Calculated properties

At the DFT (PBEsol) level, LaAuSb2 in P4/nmm shows a volume of 25.3 Å³ per atom. Measurements on it find a volume of 25.66 Å³/atom (diffraction).